* RbAuSeS₂(100) slab (C2/c), 12.1 Å slab: sX-LDA theoretical smallest direct gap 2.018 eV
* WPd3Cu2 (P4/mmm), Cr substituting for W, 1 in 4: HSE12s density of states within about 0.4 eV of the Fermi level 0.400 states/eV per atom, spin polarisation near the Fermi level -2.38 %, largest spin moment on one atom 3.668 μB
* Sb₂S₃ (P1̄), Br substituting for S (site 1 of 6), substituted fraction x = 1/24: r2SCAN+D3(BJ) theoretical widest gap near the Fermi level 1.200 eV, theoretical gap between filled and empty levels 0.000 eV; vs measured: undoped Sb2S3 (orthorhombic stibnite, Pnma): band gap 1.7 eV (single crystal, optical absorption)
* Ba₂PtZn₂ (C2/m), Ni substituting for Pt, substituted fraction x = 1/6: HSE06 density of states within about 0.4 eV of the Fermi level 0.559 states/eV per atom
* PdGeS (Pca2₁), P substituting for Ge, substituted fraction x = 1/8: SevenNet-0 (machine-learned potential) substitution energy 0.1 eV
* Na₂Cd₂AsP (P4̄m2): PBEsol volume 22 Å³ per atom
* Pd₂Sn(101̄0) slab (P6̄2m), 6.4 Å slab: BEEF-vdW density of states within about 0.2 eV of the Fermi level 0.298 states/eV per atom
* Pd₃Bi (Pmma), neutral Pd vacancy (site 2 of 4), 32 atoms per supercell: HSE06 density of states within about 0.4 eV of the Fermi level 0.361 states/eV per atom
* SnGe₁₁ (C222), neutral Ge vacancy (site 4 of 5), 24 atoms per supercell: GFN1-xTB (tight binding) density of states within about 0.4 eV of the Fermi level 0.363 states/eV per atom
* SrIrSi(100) slab (P4/nmm), 10.2 Å slab: PBEsol (remark: doubtful) density of states within about 0.2 eV of the Fermi level 0.625 states/eV per atom
* Ta₂Nb₂RuCo₇ (C2/m), Au substituting for Co (site 3 of 4), substituted fraction x = 1/21: PBEsol density of states within about 0.4 eV of the Fermi level 1.430 states/eV per atom
* rutile HfO₂(001) slab (P4₂/mnm), 8.0 Å slab: r2SCAN mean distance to the nearest neighbour 1.989 Å, distance between the film's outermost nuclei 6.368 Å, shortest distance between two atoms 1.938 Å
* ZrTiSe₄ (P2/m), Ge substituting for Se (next to 2 Ti and 1 Zr), substituted fraction x = 1/16: r2SCAN+D3(BJ) substitution energy 3.3 eV
* YScRhPt (P4mm), neutral Pt on the Rh site, 32 atoms per supercell: r2SCAN density of states within about 0.4 eV of the Fermi level 0.532 states/eV per atom
* V₃GaN (Cmcm), neutral vanadium vacancy (site 1 of 2), pure-element reservoirs, 30-atom supercell: PET-OMAD-S (machine-learned potential) formation energy 2.2 eV
* scheelite CaWO₄, Bi substituting for Ca, substituted fraction x = 1/8: r2SCAN lattice constant a 5.254 Å, lattice constant c 11.36 Å, mean distance from the doped site to its 8 nearest neighbours 2.451 Å, change in volume per atom 0.582 %
* MgLaPd₂Zn (I4̄m2): PBEsol bulk modulus 87 GPa
* TaWMo₂N₄ (C2), neutral Mo vacancy (site 1 of 2), 24 atoms per supercell: r2SCAN mean outward shift of the defect site's first shell of neighbours 0.057 Å, largest shift of a host atom 0.081 Å
* TaNbAsP (Cc), Si substituting for As (site 1 of 2), substituted fraction x = 1/8: HSE06 substitution energy 1.0 eV
* Ti₅O (C2/c): PBEsol formation energy -1.0 eV per atom
* Hf3Zr2SSe9 (P3m1), neutral Hf-on-Zr antisite (site 2 of 2), 45-atom cell, from the pure elements: MACE-MPA-0+D3(BJ) (machine-learned potential) formation energy -0.1 eV
* HfNbMo₂N₄ (P3m1), W substituting for Nb, substituted fraction x = 1/4: r2SCAN+SOC density of states within about 0.4 eV of the Fermi level 0.477 states/eV per atom
* A15 W, substitutional Ta (12-fold site), substituted fraction x = 1/32: HSE06 density of states within about 0.4 eV of the Fermi level 0.304 states/eV per atom
* MnSnSe₄ (C2/m), 2D slab, 1L nanosheet: r2SCAN+rVV10 cleavage energy 0.3 J/m²
* MoIr₅(010) slab (C2/m), 5.8 Å slab: r2SCAN density of states within about 0.2 eV of the Fermi level 1.116 states/eV per atom
* Pt₆Ni₅Si (Cmmm): PBEsol theoretical band gap 0.0 eV
* Sr₂Au₃AgGa₄ (C222), In substituting for Au (5-fold site), substituted fraction x = 1/9: r2SCAN substitution energy 0.7 eV
* MnNi₁₄As (P4/mmm), neutral Ni vacancy (site 3 of 5), pure-element reservoirs, 32-atom supercell: BEEF-vdW (remark: doubtful: it includes the strain energy of another functional's geometry) formation energy 1.4 eV
* Ag₃TeSe₃F (R3m): r2SCAN onset of strong absorption (10 per μm) 1.578 eV, reflectance at 589 nm 25.63 %, refractive index at 589 nm 2.534, extinction coefficient at 589 nm 1.068, refractive index at 193 nm 2.256, extinction coefficient at 193 nm 1.032
* Cr₃MoFe₂ (Amm2): SCAN+rVV10 (remark: doubtful: it includes the strain energy of another functional's geometry) energy of mixing from Cr2Fe and Mo2Fe in the Fmmm structure -44.15 meV/atom
* Zr2VNi3 (R-3m), neutral Zr-on-V antisite, 24-atom cell: r2SCAN density of states within about 0.4 eV of the Fermi level 1.126 states/eV per atom
* Hf₃Zr₂C₂N₃ (C2/m), Sn substituting for Zr, substituted fraction x = 1/6: HSE06 density of states within about 0.4 eV of the Fermi level 0.197 states/eV per atom